{"compound": "TiIn2Ge", "space_group": "P21", "method": "r²SCAN", "volume [Å3/atom]": 22}
{"compound": "Ba4Mn2TaSbO11F", "space_group": "Cm", "method": "r²SCAN", "volume [Å3/atom]": 14}
{"compound": "MoTcO5", "space_group": "C2/c", "method": "r²SCAN", "volume [Å3/atom]": 15}
{"compound": "hafnium disulfide", "space_group": "P63/mmc", "method": "r2SCAN+rVV10", "volume [Å3/atom]": 22}
{"compound": "TiW2O6", "space_group": "P21/c", "method": "r2SCAN+U", "volume [Å3/atom]": 11}
{"compound": "Ta7Si", "space_group": "Cmcm", "method": "r²SCAN", "volume [Å3/atom]": 18}
{"compound": "Np2Pt2Bi", "space_group": "P4/mbm", "method": "r²SCAN", "volume [Å3/atom]": 24}
{"compound": "Ga2RuO6", "space_group": "Pbcn", "method": "HSE06", "volume [Å3/atom]": 10}
{"compound": "SiAs2Se7", "space_group": "P-1", "method": "r2SCAN+rVV10", "volume [Å3/atom]": 28}
{"compound": "Pt4Si", "space_group": "P4/nmm", "method": "r²SCAN", "volume [Å3/atom]": 15}
{"compound": "LaGa2P3", "space_group": "Pc", "method": "r2SCAN+rVV10", "volume [Å3/atom]": 23}
{"compound": "BaCuGaP2", "space_group": "Imma", "method": "r²SCAN", "volume [Å3/atom]": 21}
{"compound": "Bi2RuO5", "space_group": "P21/c", "method": "r2SCAN+rVV10", "volume [Å3/atom]": 13}
{"compound": "SbO(BF4)", "space_group": "P21", "method": "r2SCAN+rVV10", "volume [Å3/atom]": 15}
{"compound": "magnesium acetylide", "space_group": "P6/mmm", "method": "r²SCAN", "volume [Å3/atom]": 16}
{"compound": "K2CuCl4", "space_group": "P42/mnm", "method": "r2SCAN+U", "volume [Å3/atom]": 29}
{"compound": "NiAu2As2", "space_group": "P21/c", "method": "r2SCAN+rVV10", "volume [Å3/atom]": 17}
{"compound": "ordered Rb1.5K1.5P", "space_group": "P3m1", "method": "r²SCAN", "volume [Å3/atom]": 38}
{"compound": "Ag2HfVO5", "space_group": "P-3", "method": "r2SCAN+U", "volume [Å3/atom]": 16}
{"compound": "HfV2O5", "space_group": "P21/c", "method": "r2SCAN+U", "volume [Å3/atom]": 11}
{"compound": "CoRhZn2", "space_group": "I4/mmm", "method": "r²SCAN", "volume [Å3/atom]": 13}
{"compound": "VO(AsO4)", "space_group": "Cc", "measured": "VO(AsO4) (P21/c): volume 11.92 Å³/atom (298 K, diffraction)", "method": "r²SCAN", "volume [Å3/atom]": 15}
{"compound": "zinc nitride", "space_group": "R-3m", "method": "r²SCAN", "volume [Å3/atom]": 12}
{"compound": "Cu2PdGeO5", "space_group": "Cmc21", "method": "r²SCAN", "volume [Å3/atom]": 11}